Q: What does PBE+D3(BJ) give for SbVSe4 (P-6m2)?
A: The formation energy is -0.3 eV per atom.

Task: estimate the GGA-PBE result for AgSrN (P42/mmc).
Answer: volumetric mass density 5.740 g/cm^3, average nearest-neighbour interatomic distance 2.277 Å, length of lattice vector a 4.100 Å, c-axis lattice parameter 7.212 Å and average of the 2 shortest interatomic distances from the Ag site 2.050 Å

Task: estimate the LDA result for AlZnScO4 (R3m) (-1.5% isotropic strain within the (0001) plane).
Answer: out-of-plane strain normal to (0001) 1.290 %

Task: estimate the GGA-PBE result for Zn2MgO3 (P3m1) (remark: doubtful).
Answer: orientationally averaged effective hole mass (harmonic average) 0.632 m0

Task: estimate the SevenNet-0 (machine-learned potential) result for AlInO3 (Pm-3m).
Answer: aggregate compressional wave velocity VP 6.747 km s⁻¹, speed of sound (shear waves, polycrystal) 3.344 km s⁻¹ and elastic Debye temperature θD 514.4 K

Task: estimate the GGA-PBEsol result for Zn2Cd2S3Se (P3m1) (+1.5% isotropic strain within the (0001) plane).
Answer: lowest q = 0 optical phonon frequency ν_opt (minus sign if imaginary) 21.47 cm-1

Q: What does MACE-MPA-0 (machine-learned potential) give for GaMn3N (P4/mmm) (remark: not the ground state)?
A: The V/N is 11 Å³ per atom.
When GaMn3N (Pm-3m) is measured, the volume is 11.85 Å³/atom (diffraction).

Task: estimate the GGA-PBEsol result for TiTa2C2Si (P-3m1).
Answer: formation energy -0.6 eV per atom

Task: estimate the GGA-PBEsol result for GaBAs2 (P-4m2).
Answer: V/N 18 Å³ per atom

Task: estimate the GGA-PBE result for ZnPdSr2Si6 (Cm) (at a pressure of 15 GPa).
Answer: electronic density of states near the Fermi level (within about 0.2 eV) 0.218 states/eV per atom

Q: What does MACE-MPA-0 (machine-learned potential) give for MoZrHf2N4 (Pmm2) (remark: without LO-TO splitting)?
A: The highest Γ-point phonon frequency is 479 cm-1.

Q: What does GW (G₀W₀@PBE) give for ReO3-type WO3?
A: The theoretical band gap Eg is 0.9 eV.
When WO3 (phase not stated) is measured, the band gap is 2.6 eV (direct).

Task: estimate the LDA result for ordered Si0.75Sn0.25 (P-4m2).
Answer: V/N 23 Å³ per atom

Task: estimate the GGA-PBEsol result for InBaAs (I4_1md).
Answer: formation energy -0.7 eV per atom

Task: estimate the GGA-PBEsol result for Pd2BaPAs (P4/mmm) (+2% isotropic strain within the (001) plane).
Answer: E_strained − E_unstrained 6.101 meV atom⁻¹ and mean biaxial stress (tension positive) 2.607 GPa

Task: estimate the rVV10 result for HfTiN2F2 (P-4m2).
Answer: conduction-band effective mass 3.15 m0